With HSE12, we obtain for orthorhombic ordered In₀.₈₇₅Al₀.₁₂₅As (space group Amm2, No. 38) a calculated energy gap of 0.93 eV. Calculations on MgSnN2 (space group Cm) with GW (G0W0@HSE06) yield a calculated energy gap of 2.06 eV. In the lab, MgSnN2 (alloy, Fm-3m) shows a band gap of 2.3 eV. Calculations on orthorhombic As1 S1 Sc3 Se1 (space group Imm2, No. 44) (-0.5% biaxial strain in the (001) plane) with HSE12s yield a calculated energy gap of 0.00 eV. With DFT-HSE06, we obtain for tetragonal Ba4 Br10 Sn1 (space group I4/m, No. 87) a calculated energy gap of 4.42 eV. Calculations on rhombohedral ordered GeS₀.₅Se₀.₅ (space group R3m, No. 160) with DFT-HSE06 yield a calculated energy gap of 0.68 eV. Experiment gives GeS0.5Se0.5 (alloy, Pnma) a band gap of 1.38 eV (polarised absorption and photoreflectance). Calculations on trigonal Cl6 Fe2 Pb1 (space group P3̄1m, No. 162) with revTPSS yield a calculated energy gap of 0.00 eV. Calculations on cubic Ir1 Mn2 (space group Fd3̄m, No. 227) with DFT-PBEsol yield a calculated energy gap of 0.00 eV. With HSE03, we obtain for tetragonal K1 O1 S2 V2 (space group P4/mmm, No. 123) (+1.6% biaxial strain in the (001) plane) a calculated energy gap of 0.00 eV. Calculations on orthorhombic Hf1 La1 N1 O2 (space group Imma, No. 74) (at 2.5 GPa) with DFT-PBEsol yield a calculated energy gap of 2.24 eV. Measurements on Hf1 La1 N1 O2 (Pnma) at ambient pressure find a band gap of 3.35 eV. With DFT (LDA), we obtain for orthorhombic ordered YSc₀.₅In₀.₅N₂ (space group Cmmm, No. 65) a calculated energy gap of 0.72 eV. With HSE12s, we obtain for rhombohedral ordered CaIrSi₀.₇₅Ge₀.₂₅ (space group R3, No. 146) a calculated energy gap of 0.00 eV. Calculations on orthorhombic Cr3 N4 Nb4 W1 (space group Amm2, No. 38) (+1% uniaxial strain along [100], other dimensions held) with DFT-HSE06 yield a calculated energy gap of 0.00 eV. With rMS-RPBEl, we obtain for tetragonal Co1 Fe5 Rh2 (space group I4/mmm, No. 139) a calculated energy gap of 0.00 eV. Calculations on monoclinic Mg1 O10 P2 V2 (space group C2/m, No. 12) with HSE12s yield a calculated energy gap of 4.54 eV. Calculations on C6H6N2O4S (space group Cc) (at 1.5 GPa) with HSE06+D3 yield a calculated energy gap of 3.76 eV. Calculations on monoclinic O4 V1 Zr1 (space group P2/c, No. 13) (no spin) with DFT-HSE06 yield a calculated energy gap of 0.00 eV. Calculations on monoclinic Al6 Nb1 (space group C2/m, No. 12) (+1.6% uniaxial strain along [001]) with DFT-HSE06 yield a calculated energy gap of 0.00 eV. With HSE06+D3, we obtain for monoclinic C₂H₄N₂Se₂ (space group P2₁/c, No. 14) (at 1 GPa) a calculated energy gap of 2.68 eV. With DFT-HSE06, we obtain for monoclinic lead(II) oxalate (PbC₂O₄) (space group C2/c, No. 15) (+1.6% biaxial strain in the (010) plane, other dimensions held) a calculated energy gap of 4.37 eV. With DFT-HSE06, we obtain for Y4CoCuS2 (space group Amm2) (+3% biaxial strain in the (001) plane) a calculated energy gap of 0.00 eV. Calculations on triclinic ordered OsAsTe₀.₅Se₀.₅ (space group P1̄, No. 2) with revM11 yield a calculated energy gap of 6.38 eV. Calculations on a 2D sheet of Hf3 S4 Se1 Te1 with HSE06@PBE yield a calculated energy gap of 1.65 eV. Calculations on tetragonal Cl1 Ni1 O3 Sr2 (space group P4/nmm, No. 129) with DFT-r2SCAN yield a calculated energy gap of 0.00 eV. With sX-LDA, we obtain for tetragonal Fr1 Rb2 Ta1 Te4 (space group P4̄2m, No. 111) (P222 order with 67% unlike pairs) a calculated energy gap of 1.70 eV. With DFT-HSE06, we obtain for TiAu4 (space group Pnma) (-0.75% biaxial strain in the (001) plane) a calculated energy gap of 0.00 eV. Calculations on wurtzite-kesterite Ag₂ZnSiS₄ (+1.5% uniaxial strain along [001], other dimensions held) with DFT-HSE06 yield a calculated energy gap of 2.92 eV. As measured, unstrained Ag2ZnSiS4 (Pc) has an optical gap of 3.28 eV. Calculations on trigonal Br4 Cl2 Pb3 (space group P3̄m1, No. 164) (on the lattice of Sn3Cl2Br4) with DFT-HSE06 yield a calculated energy gap of 3.51 eV. Calculations on orthorhombic Ga2 N3 Sc1 (space group Amm2, No. 38) (on the lattice of ScAl2N3) with DFT-r2SCAN yield a calculated energy gap of 1.67 eV. Calculations on orthorhombic Ag1 Au1 Pd2 Zn1 (space group Cmcm, No. 63) with AM05 yield a calculated energy gap of 0.00 eV. Calculations on cubic Ag3 P1 Se4 (space group P4̄3m, No. 215) (on the lattice of Ag3PS4) with DFT-PBEsol yield a calculated energy gap of 0.00 eV. Calculations on TiFeN (space group P4/nmm) with DFT-PBEsol yield a calculated energy gap of 0.00 eV. Calculations on tetragonal As1 Br1 Ca3 Cl2 (space group P4/mmm, No. 123) with r2SCANh yield a calculated energy gap of 2.64 eV.